First-principles data

| compound | symmetry | system | theory | remark | result | experimental value |
|---|---|---|---|---|---|---|
| SrMgH₄ | Cmc2₁ | - | r2SCAN | - | longitudinal e_max 0.74 C/m²; maximum d33 over all directions 19.3 pC/N; largest piezoelectric shear constant d 22.0 pC/N; absolute value of the hydrostatic piezoelectric charge coefficient 6.8 pC/N; maximum longitudinal piezoelectric voltage coefficient 178 mV m/N; highest thickness coupling coefficient k_t² 8.8 % | - |
| PdVO₄ | I4₁md | - | r²SCAN+U and HSE06 | - | frequency of the strongest IR mode 193 1/cm; integrated intensity of the strongest infrared absorption band 1354 km/mol; summed IR intensity ΣI_IR 7513 km/mol; highest polar LO phonon frequency 735 1/cm | - |
| ordered Mg₀.₁₂₅Zn₀.₈₇₅O | Cm | - | r2SCAN | - | volume 11.8 A^3/atom | - |
| AcBr₃ | P6₃/m | - | r²SCAN+rVV10 | - | volume 33.3 A^3/atom | volume 33.06 Å³/atom (diffraction) |
| ordered Ga₀.₅Al₀.₅P | P4̄m2 | T = 600 K | r2SCAN | - | lattice contribution to the thermal conductivity parallel to a 25 W/(m K); b-direction phonon thermal conductivity kph 25 W/(m K); lattice thermal conductivity along [001] 19 W/(m K) | - |
| NaCl-type SrS | - | - | r²SCAN+rVV10 | - | slope of ω(P) for the highest-energy phonon 7.3 cm-1/GPa; −∂ln ν/∂ln V for the topmost phonon mode 2.09; minimum phonon Gruneisen parameter with a low-frequency cutoff of 50 cm-1 2.09; bulk modulus B 54 GPa | bulk modulus 58 GPa |
| Mg2TiGeN4 | Pmn21 | holes | r²SCAN + SOC | - | Seebeck coefficient α for a doping density of 1e+18/cm³ at 600 K 742 μV/K; Seebeck coefficient α for a doping density of 1e+19/cm³ at 600 K 544 μV/K; Seebeck coefficient α for a doping density of 1e+20/cm³ at 600 K 349 μV/K; Seebeck coefficient α for a doping density of 1e+21/cm³ at 600 K 173 μV/K | - |
| BaInAsO | Pmc2₁ | conduction electrons | HSE06 + SOC | - | (S²σ/τ)_max at room temperature 2.9 ×10¹⁰ W/(m K² s); (S²σ/τ)_max at T = 600 K 8.4 ×10¹⁰ W/(m K² s); (S²σ/τ)_max at T = 900 K 16 ×10¹⁰ W/(m K² s) | - |
| InSb₂S₄Cl | C2/m | hole-type charge carriers | r²SCAN + SOC | - | Seebeck coefficient α for a doping density of 1e+18/cm³ at 900 K 764 μV/K; Seebeck coefficient α for a doping density of 1e+19/cm³ at 900 K 566 μV/K; Seebeck coefficient α for a doping density of 1e+20/cm³ at 900 K 369 μV/K; Seebeck coefficient α for a doping density of 1e+21/cm³ at 900 K 187 μV/K | - |
| CaB₂C₂ | I4/mcm | hole-type charge carriers | r²SCAN + SOC | The undoped crystal's own electrons and holes change the coefficient by 10 μV/K or more up to 10¹⁸ per cm³ at 600 K and up to 10¹⁹ at 900 K, and the second set's often at heavier doping and lower temperature too. Those values hang on the gap, and on giving electrons and holes the same relaxation time. r2SCAN usually makes a gap too narrow. HSE06 gives these bands a gap of 0.98 eV | Seebeck coefficient α for a doping density of 1e+18/cm³ at 900 K 85 μV/K; Seebeck coefficient α for a doping density of 1e+19/cm³ at 900 K 434 μV/K; Seebeck coefficient α for a doping density of 1e+20/cm³ at 900 K 355 μV/K; Seebeck coefficient α for a doping density of 1e+21/cm³ at 900 K 184 μV/K | - |
| Ca₃WO₆ | C2/m | conduction electrons | r²SCAN + SOC | - | Seebeck coefficient α for a doping density of 1e+18/cm³ at room temperature -626 μV/K; Seebeck coefficient α for a doping density of 1e+19/cm³ at room temperature -428 μV/K; Seebeck coefficient α for a doping density of 1e+20/cm³ at room temperature -237 μV/K; Seebeck coefficient α for a doping density of 1e+21/cm³ at room temperature -78 μV/K | - |
| Ba₂Pd(AsO₄)₂ | C2/m | T = 300 K | r2SCAN | - | cubic anharmonic force as a percentage of the harmonic force at classical thermal displacements 16; percent of heat-carrying phonon scattering due to four-phonon processes 11; coherences' conductivity κC as a percentage of total lattice thermal conductivity 7 | - |
| Sr2WN3 | P-1 | holes | r²SCAN + SOC | The undoped crystal's own electrons and holes change the coefficient by 10 μV/K or more up to 10¹⁹ per cm³ at 900 K, and the second set's often at heavier doping and lower temperature too. Those values, of which some even have their sign reversed, hang on the gap, and on giving electrons and holes the same relaxation time. r2SCAN usually makes a gap too narrow. HSE06 gives these bands a gap of 1.71 eV | Seebeck coefficient α for a doping density of 1e+18/cm³ at room temperature 728 μV/K; Seebeck coefficient α for a doping density of 1e+19/cm³ at room temperature 529 μV/K; Seebeck coefficient α for a doping density of 1e+20/cm³ at room temperature 332 μV/K; Seebeck coefficient α for a doping density of 1e+21/cm³ at room temperature 138 μV/K | - |
| BaSrY₄O₈ | Pmc2₁ | - | r2SCAN | without LO-TO splitting | highest optical phonon frequency at Γ 616 1/cm | - |
| Bi2MgO6 | P42/mnm | - | r2SCAN | may be too low, without LO-TO splitting | phonon cut-off frequency ν_max 685 1/cm | - |
| BaMgO₂ | Cmcm | T = 600 K | r2SCAN | - | frequency ω at which the normalized cumulative κL of 100 nm grains reaches 50% 113 1/cm; frequency ω at which the normalized cumulative κL of 100 nm grains reaches 90% 419 1/cm | - |
| InTe | R3̄m | - | r²SCAN + SOC | The undoped crystal's own electrons and holes change the coefficient by 10 μV/K or more up to 10¹⁸ per cm³ at 600 K and up to 10¹⁹ at 900 K, and the second set's often at heavier doping and lower temperature too. Those values hang on the gap, and on giving electrons and holes the same relaxation time. r2SCAN usually makes a gap too narrow. HSE06 gives these bands a gap of 0.84 eV | intrinsic carrier concentration ni at room temperature 2.1e+14 cm^-3; intrinsic carrier concentration ni at T = 600 K 1.3e+17 cm^-3; intrinsic carrier concentration ni at T = 900 K 1.5e+18 cm^-3 | - |
| Gd₂ZrO₅ | Cmcm | - | r2SCAN | - | vibrational contribution to the free energy at 50 K 58 meV/atom; vibrational contribution to the free energy at 100 K 56 meV/atom; vibrational contribution to the free energy at 200 K 46 meV/atom; vibrational contribution to the free energy at 298 K 27 meV/atom; vibrational contribution to the free energy at 600 K -69 meV/atom; vibrational contribution to the free energy at 1000 K -251 meV/atom | - |
| TeF4 | P212121 | holes | r²SCAN + SOC | - | Seebeck coefficient α for a doping density of 1e+18/cm³ at 600 K 745 μV/K; Seebeck coefficient α for a doping density of 1e+19/cm³ at 600 K 547 μV/K; Seebeck coefficient α for a doping density of 1e+20/cm³ at 600 K 350 μV/K; Seebeck coefficient α for a doping density of 1e+21/cm³ at 600 K 162 μV/K | - |
| HfOS | P2₁3 | - | r2SCAN | - | Kurtz–Perry effective second-harmonic generation coefficient dKP 13.9 pm/V; largest nonlinear optical coefficient d with fundamental and second harmonic polarised in the same direction 19.0 pm/V; optical index n 2.554; nonlinear optical Miller delta δM 0.083 pm/V | - |
| NiGaCr₄Se₈ | F4̄3m | - | r2SCAN | - | Ni RMS displacement per axis at 0 K 0.046 Å; Ga RMS displacement per axis at 0 K 0.042 Å; Cr RMS displacement per axis at 0 K 0.043 Å; Se RMS displacement per axis at 0 K 0.040 Å | - |
| PdTi₂S₆ | P1̄ | T = 300 K | r²SCAN+rVV10 | - | frequency ω at which the normalized cumulative κL of 100 nm grains reaches 50% 89 1/cm; frequency ω at which the normalized cumulative κL of 100 nm grains reaches 90% 218 1/cm | - |
| cubic spinel Zn₂GeO₄ | - | T = 300 K | r2SCAN | - | lattice thermal conductivity 11 W/(m K); κ_lat without phonon-isotope scattering 11 W/(m K); phonon thermal conductivity κph in grains of size 100 nm 6.1 W/(m K); phonon thermal diffusivity Dph 3.5 mm²/s; heat capacity at constant volume (Cv) 3.10 MJ/(m³ K); heat-capacity-weighted phonon–phonon linewidth in per cent of frequency 2.5 | - |
| MgInAlF₆ | P312 | hole-type charge carriers | r²SCAN + SOC | - | (S²σ/τ)_max at room temperature 10 ×10¹⁰ W/(m K² s); (S²σ/τ)_max at T = 600 K 24 ×10¹⁰ W/(m K² s); (S²σ/τ)_max at T = 900 K 29 ×10¹⁰ W/(m K² s) | - |